Simulation summary

[r2SCAN+rVV10] HfVS4 (P2/c), sheet, 1 layer: E_vac − E_F = 6.11 eV
[LAK] BaPbSn2O6 (Pmm2): E_f = -2.14 eV per atom
[r2SCAN+D3(BJ)] TaNbW2Se8 (Pmm2), As incorporated on the Se sublattice (AsSe) (site 3 of 4), 1 out of 16: substitution energy = 1.78 eV
[r2SCAN+D3(BJ)] NbMoSe4 (Cm), two-dimensional (2D) nanosheet, 1-layer slab: energy of cleavage = 0.48 J/m^2
[DFT (PBE)] Ni2Cu3Al5(110) (P4/mmm), 4.2 Å thick: nearest-neighbor distance averaged over all atoms = 2.510 angstrom, slab thickness d between the centres of the outermost atoms = 2.257 angstrom, closest atom–atom distance = 2.461 angstrom
[DFT (PBEsol)] In2GaAlAs4 (R3m), Si incorporated on the Ga sublattice (SiGa), 1 out of 4: substitution energy = 1.14 eV
[PBE+D3(BJ)] ordered W0.5Mo0.5Se2 (Pmma): calculated bandgap energy = 0.76 eV [expt.: W0.5Mo0.5Se2 (monolayer, P63/mmc): optical gap 1.57 eV (monolayer, 300 K, photoluminescence)]
[HSE06 hybrid DFT] ScGaAlN3 (Imm2): calculated bandgap energy = 2.95 eV
[DFT (PBE)] trigonal Te (P3121), (0001) surface, 9.9 Å film: nearest-neighbor distance averaged over all atoms = 2.806 angstrom, slab thickness d between the centres of the outermost atoms = 7.143 angstrom, closest atom–atom distance = 2.723 angstrom
[DFT (PBE)] In3Ga5Al2As10 (Pm): average volume per atom = 25.4 Å³ per atom
[PET-OMat-S (machine-learned potential)] CoCuGe2 (Pmn21), (100) surface, 8.7 Å film: surface energy σ = 1.28 J/m^2
[DFT-LDA] ThPt2Si2 (Immm), biaxially strained by -1.2% in the (100) plane: DOS within ~0.4 eV of E_F = 0.517 states/eV per atom
[rev-vdW-DF2] GeSb2Te4 (R3m), two-dimensional (2D) nanosheet, 1-layer slab: E_f = -0.06 eV per atom
[optB88-vdW] Sc2GaAlO6 (Cm) (remark: doubtful: it includes the strain energy of another functional's geometry): E_f = -3.21 eV per atom
[r2SCAN meta-GGA] In2GaAlSb4 (Pmm2): calculated bandgap energy = 0.55 eV
[PBE+D3(BJ)] La3Sc2GaTe9 (P31m): hole conductivity effective mass (directional harmonic mean) = 0.702 m0
[DFT-LDA] CdSnIBr3 (Cm): average volume per atom = 31.2 Å³ per atom
[PBE+D4] zinc-blende InN(110), 8.9 Å thick: calculated smallest direct gap = 0.478 eV [expt.: bulk InN (zincblende, F-43m): band gap 0.61 eV (direct)]
[PW91] Sc3CoC4(100) (Immm), 5.1 Å thick (remark: doubtful: it includes the strain energy of another functional's geometry): surface energy σ = 2.46 J/m^2
[optB88-vdW] YAlO3 (R32), neutral Y-site vacancy (VY), 40-site supercell, all Δμ = 0 relative to the elemental phases (remark: doubtful: it includes the strain energy of another functional's geometry): defect formation enthalpy ΔH_f = 11.16 eV
[PBEsol+D3(BJ)] ordered Cd0.5Hg0.5Te(110) (Pmc21), 8.0 Å thick: electron affinity χ = 3.98 eV
[SevenNet-0 (machine-learned potential)] Pt3NiS4 (Pmmm): lowest optical phonon frequency at Γ (imaginary shown as negative) = 44.15 cm⁻¹
[DFT-LDA] ZrMoSe2Te2 (Pm), sheet, 1 layer: DOS within ~0.2 eV of E_F = 0.524 states/eV per atom
[r2SCAN meta-GGA] MnCoSb6 (C2/m), neutral Sb-site vacancy (VSb) (site 1 of 4), 32-site supercell, all Δμ = 0 relative to the elemental phases (remark: doubtful: it includes the strain energy of another functional's geometry): defect formation enthalpy ΔH_f = 1.73 eV